First-principles data

formula  symmetry  case  expt.  method  remark  result
LiSr2RuO6  I4/m, no. 87  -  -  r2SCAN+rVV10  -  total magnetic moment per atom 0.10 μB/atom
Sr2AuN(11-20) surface  R3m, no. 160  7.6 Å thick  -  optB88-vdW  -  conduction band minimum below the vacuum level 1.27 eV
ordered Sn0.125Ge0.625Si0.25  Pm, no. 6  neutral point defect Ge_Sn, 32-atom supercell, elemental reference states  -  vdW-DF3-opt2  doubtful: it includes the strain energy of another functional's geometry  formation energy E_f -0.39 eV
Sr2Ir4GeSb3  P-4m2, no. 115  neutral point defect V_Sb (4-fold site), 30 atoms/cell  -  DFT (r2SCAN)  doubtful: the average over energy may be far from the value at the Fermi level itself, and can even change the other way  mean density of states in a window of roughly ±0.4 eV centred on EF 0.498 states/eV per atom
WMo2Ge6  Immm  (010) surface, 8.2 Å film  -  r2SCAN+SOC  doubtful: it includes the strain energy of another functional's geometry  γ_surf 1.54 J/m2
NaRuBi2O6(001) surface  P2_1/c, no. 14  12.0 Å thick  -  DFT (PBEsol)  not the ground state  vacuum work function 4.10 eV
FeCo5Ga6(001) surface  Immm, no. 71  18.1 Å thick  -  HISS  -  vacuum work function 4.68 eV
Cu3Sn  P63/mmc  Mo substituting for Sn, 1 in 6  -  DFT (r2SCAN)  -  unit cell dimension a 5.437 Å; cell parameter along the c axis 4.317 Å; mean distance between the dopant and its 12 nearest neighbours 2.656 Å; ΔV_atom/V_atom -1.605 %
MgSnSi2O6(001) surface  C2/c, no. 15  10.3 Å thick  -  DFT (LDA)  -  calculated Eg (direct) 2.797 eV
PdAgSn2  -  (11-20)-oriented film, ~10 Å thick, outermost Sn replaced by Bi  -  DFT (LDA)  -  mean density of states in a window of roughly ±0.2 eV centred on EF 0.420 states/eV per atom
PtPd4Bi  C2/m, no. 12  -  -  hybrid DFT (HSE06)  -  mean density of states in a window of roughly ±0.4 eV centred on EF 0.486 states/eV per atom
Co2ZnSi  Cmmm, no. 65  -  -  HSE12  -  volume 10.7 Å^3/atom
ScNbO4  C2/m, no. 12  -  ScNbO4 (P2/c): optical gap 4.8 eV (from a fit with excitons, not a Tauc plot, at room temperature, by diffuse reflectance, on a powder)  hybrid DFT (HSE06)  -  calculated Eg 4.90 eV
Ba2SnTe3  P-1, no. 2  -  -  DFT (r2SCAN)  -  unit cell dimension a 6.983 Å; cell parameter along the b axis 8.432 Å; cell parameter along the c axis 9.698 Å
TiTaSi(100) surface  P4/nmm, no. 129  10.7 Å thick  -  DFT (r2SCAN)  -  vacuum work function 4.08 eV
Cs2Cd2SPo2  C2/m, no. 12  neutral point defect V_Cd, 28 atoms/cell  -  hybrid DFT (HSE06)  -  calculated occupied-unoccupied gap 0.000 eV
ScSi2  C2/c, no. 15  point defect Lu_Sc, 1 of 16 replaced  -  PET-MAD-S 1.6 (machine-learned potential)  -  substitution energy 0.04 eV
La3AgAl3Ge2  P-62m  -  -  hybrid DFT (HSE06)  -  calculated Eg 0.00 eV
HfPd5Al  P4/mmm  Au substituting for Pd (12-fold site), 1 in 20  -  DFT (PBEsol)  -  substitution energy 0.27 eV
Pt2Cu3Al4  P2/m, no. 10  point defect Zn_Cu (next to 5 Al, 2 Cu and 3 Pt), 1 of 12 replaced  -  hybrid DFT (HSE06)  -  substitution energy 0.22 eV
HfPdZn4  P4/mmm, no. 123  neutral point defect Pd_Zn (8-fold site), 24 atoms/cell  -  WC  -  mean density of states in a window of roughly ±0.4 eV centred on EF 0.463 states/eV per atom
CdI2  -  neutral Cd vacancy in a sheet, 36-atom cell  -  DFT (PBEsol)  -  vacuum work function 6.33 eV
Hf2As(10-10) surface  P-62m, no. 189  18.7 Å thick  -  DFT (LDA)  -  vacuum work function 4.17 eV
ZrMoO5  C2/c, no. 15  point defect N_O (site 2 of 3), with 5% nitrogen  -  r2SCAN+rVV10  -  calculated maximum bandgap in the neighbourhood of the Fermi energy 1.599 eV; calculated occupied-unoccupied gap 1.299 eV